Simulation summary

Task: estimate the GGA-PBE result for the (010) face of AuCa₃ (Pnma, no. 62) (9.7 Å thin film) (remark: doubtful).
Answer: density of states within about 0.2 eV of the Fermi energy 0.829 states/eV per atom

Q: What does PW91 give for a neutral K vacancy (V_K) in AuNa₂KO₂ (Pnnm, no. 58) (simulation box of 24 atoms) (remark: doubtful)?
A: The total spin magnetic moment of the cell is 0.999 μB.

Q: What does PET-MAD-S 1.6 (machine-learned potential) give for In3PAsSb (Imm2)?
A: The enthalpy of formation is -0.30 eV per atom.

Q: What does r²SCAN+D3(BJ)-ATM give for a sheet of Zr4N4Cl3Br?
A: The effective mass of electrons is 0.36 mₑ.

Q: What does LDA give for a neutral N vacancy (V_N) (site 3 of 4) in NbTi₂N₃ (P1̄, no. 2) (simulation box of 24 atoms)?
A: The mean outward relaxation of the nearest neighbours around the defect is 0.052 Å and the maximum host-atom displacement is 0.081 Å.

Task: estimate the GGA-PBEsol result for NaLiSi4N6 (Cm).
Answer: mass per unit volume 3.066 g cm⁻³, average nearest-neighbor distance 1.796 Å, cell parameter a 5.412 Å, b-axis length 9.380 Å, c lattice constant 4.830 Å and conventional unit cell angle β 90.11 °

Q: What does r²SCAN give for LiBGeO₄ (I4̄, no. 82)?
A: The volume is 10.0 Å³/atom.
Experiment gives LiBGeO4 (I-4) a volume of 9.99 Å³/atom (diffraction).

Task: estimate the SevenNet-0 (machine-learned potential) result for PdCo₂Ti₃Ge₃ (Amm2, no. 38).
Answer: volume 14.4 Å³/atom

Q: What does PW91 give for an ultrathin sheet of PtPI (P3m1, no. 156) (1-layer) (remark: doubtful)?
A: The IP is 4.50 eV.

Task: estimate the GGA-PBE result for the (101) face of copper monoxide (P4₂/mmc, no. 131) (7.7 Å thin film).
Answer: surface formation energy 0.61 J/m2

Task: estimate the r²SCAN result for tantalum(III) nitride (I4₁md, no. 109).
Answer: compression modulus 359 GPa
In experiments on TaN (phase not stated), the bulk modulus is 288 GPa.

Task: estimate the PET-OMat-S (machine-learned potential) result for a neutral Se vacancy (V_Se) (site 2 of 2) in ordered GaTe₀.₅Se₀.₅ (P3m1, no. 156) (relative to the pure elements, supercell of 32 atoms) (remark: doubtful: it includes the strain energy of another functional's geometry).
Answer: defect formation energy 2.70 eV